We ran PBEsol on a neutral nitrogen interstitial defect (Nᵢ) in copper(II) oxide [P4₂/mmc] (32-atom simulation cell) and found that its near-Fermi-level density of states (DOS, window half-width ≈ 0.4 eV) is 0.510 states/eV per atom. We ran RPBE on InGaTeSe [Ima2] (remark: doubtful: it includes the strain energy of another functional's geometry) and found that its InGaSe₂–InGaTe₂ mixing energy (I4/mcm endmembers as reference) is 9.028 meV/atom. When a neutral Mg vacancy in Mg3ZnO4 [Pm-3m] (32-atom cell, from the pure elements) is calculated with PBE, the E_form is 7.28 eV. We ran r2SCAN on antimony at the silicon position (Sb_Si) in sinoite (disilicon dinitride oxide) (substituted fraction x = 1/12) (remark: doubtful) and found that its substitution energy is 6.47 eV. We ran r2SCAN+D3(BJ) on cadmium(II) chloride [R-3m] and found that its V/N is 24.7 Å³/atom. As measured, it has a volume of 24.94 Å³/atom (diffraction). We ran SevenNet-l3i5 (machine-learned potential) on Ruddlesden-Popper Ba2SnO4 [I4/mmm] and found that its V/N is 17.1 Å³/atom. When Ba2SnO4 (I4/mmm) is measured, the volume is 16.17 Å³/atom (diffraction). We ran LDA on ordered Ba₀.₅Ca₀.₅SnO₃ [Fm-3m] (remark: doubtful: it includes the strain energy of another functional's geometry) and found that its BaSnO₃–CaSnO₃ mixing energy (Pm-3m endmembers as reference) is 8.779 meV/atom. When zinc at the aluminum position (Zn_Al) in RhCuAl₄ [I422] (substituted fraction x = 1/16) is calculated with vdW-DF2, the near-Fermi-level density of states (DOS, window half-width ≈ 0.4 eV) is 0.419 states/eV per atom. We ran PBEsol on ordered Rb₀.₅K₀.₅Cl [R-3m] and found that its V/N is 32.5 Å³/atom. We ran PBEsol on a neutral vacant titanium site (Va_Ti) (site 3 of 3) in Ba₂SrTi₃O₉ [P4mm] (30-atom simulation cell) (remark: doubtful: the moment doesn't fit the electron count, so bands are partly filled on this k-mesh) and found that its calculated maximum gap around the Fermi energy is 1.687 eV and its calculated energy of the lowest unoccupied state relative to the highest occupied state is 0.000 eV. When wurtzite gallium(III) phosphide [P6₃mc] is calculated with PBEsol, the calculated minimum direct band gap is 1.241 eV. Experiment gives GaP (P63mc) a band gap of 2.19 eV (nanostructure, film, 10 K, photoluminescence excitation). We ran vdW-DF-cx on a neutral vacant oxygen site (Va_O) (site 3 of 4) in monoclinic lanthanum tantalate (24-atom cell, chemical potentials of the pure elements) (remark: doubtful: it includes the strain energy of another functional's geometry) and found that its E_form is 6.83 eV. When a sheet of CdNi3O4 is calculated with PBEsol, the magnetic moment is 0.39 μB/atom. We ran MACE-MPA-0 (machine-learned potential) on ordered In₀.₈Ga₀.₂Sb [I-4m2] and found that its elastic tensor component C44 is 26.73 GPa, its Hill-averaged Poisson ratio is 0.308, its empirical Vickers hardness estimate is 2.807 GPa, its isotropic aggregate VP is 3.513 km/s, its speed of sound (shear waves, polycrystal) is 1.850 km/s and its Debye temperature from elastic constants is 188.7 K. We ran HSEsol on GaAlSiO5 [Pc] and found that its calculated VBM–CBM gap is 5.54 eV. When ordered Sn₀.₅Ge₀.₅S₀.₅Se₀.₅(11-20) [R3m] (film thickness 4.0 Å) is calculated with PBEsol, the mean nearest-neighbour distance is 2.515 Å, the vertical distance between the film's topmost and bottommost nuclei is 2.116 Å and the minimum atomic pair distance r_min is 2.427 Å. We ran PBE on α-lithium metaaluminate(11-20) [R-3m] (film thickness 5.7 Å) and found that its ionisation energy is 6.00 eV. When a sheet of GeSe (under +0.75% of biaxial strain in its plane) is calculated with LDA, the ionisation energy is 5.08 eV. When Sn₂GeC₃N₈ [Pm] is calculated with LDA, the E_form is 0.38 eV per atom. We ran PBEsol on sulfur at the chlorine position (S_Cl) in lithium chloride [R-3m] (6.25% S-doped, under +1% (111) epitaxial strain) and found that its net spin magnetisation per cell is 1 μB and its maximum site-projected spin moment is 0.534 μB. When the neutral tin self-interstitial (Snᵢ) in Janus SnSSe (+0.8% biaxial strain in the (0001) plane, 27-atom supercell) is calculated with PBE+D3(BJ), the maximum displacement of a host atom from its unrelaxed position is 0.460 Å. We ran r2SCAN on a (001) film of Au4Ag (about 7 Å thick ({110} on the underlying cubic axes), with Pt for the outermost Au) and found that its workfunction is 5.19 eV. We ran PW91 on ZrPtGe₂(100) [Pmn2₁] (film thickness 6.2 Å) and found that its workfunction is 4.23 eV. We ran RPBE on ScGaAlN₃(010) [Imm2] (film thickness 6.5 Å) and found that its CBM depth below vacuum is 2.31 eV. We ran PBEsol on chlorine at the sulfur position (Cl_S) in vaesite (nickel disulfide) (substituted fraction x = 1/16) and found that its unit cell dimension a is 5.530 Å, its avg. dopant–NN distance (4 neighbors) is 2.447 Å and its volume change per atom is 0.489 %. When ordered ZrGe₀.₅Si₀.₅O₄ [I-4] is calculated with HSE06@PBE, the calculated maximum gap around the Fermi energy is 6.361 eV and the calculated energy of the lowest unoccupied state relative to the highest occupied state is 6.361 eV. We ran LDA on a neutral vacant silver site (Va_Ag) (site 2 of 2) in Ag₃In₂BiO₆ [C2/m] (36-atom cell, chemical potentials of the pure elements) (remark: doubtful: it includes the strain energy of another functional's geometry) and found that its E_form is 1.21 eV. When Sb substituting for S (site 3 of 4) in ZrSn3S8 [C2/m] (12.5% Sb) is calculated with HSE06, the calculated energy of the lowest unoccupied state relative to the highest occupied state is 0.000 eV. When B27 titanium monosilicide(100) (film thickness 6.5 Å) is calculated with PBE, the surface energy is 2.29 J m-2. When cubic cadmium(II) sulfide [F-43m] is calculated with PBE, the shear modulus (VRH average) is 17.39 GPa, the modulus of elasticity (Hill average) is 47.11 GPa, the elastic tensor component C11 is 66.83 GPa, the elastic tensor component C12 is 47.53 GPa, the elastic tensor component C44 is 25.78 GPa and the Hill-averaged Poisson ratio is 0.354. When CdS (P63mc) is measured, the Young's modulus is 45 GPa. When CdS (hexagonal, P63mc) is measured, the shear modulus is 15 GPa (293 K, polycrystal average from single-crystal data) and the Poisson's ratio is 0.38 (293 K, polycrystal average from single-crystal data). We ran PBE on nickel at the silver position (Ni_Ag) in AgCuIn₄ [I422] (substituted fraction x = 1/4) and found that its unit cell dimension a is 6.810 Å, its c is 5.514 Å, its avg. dopant–NN distance (10 neighbors) is 2.783 Å and its volume change per atom is -2.649 %. We ran PBEsol on a nanosheet of Bi₂SSeTe (remark: doubtful) and found that its CBM depth below vacuum is 4.74 eV.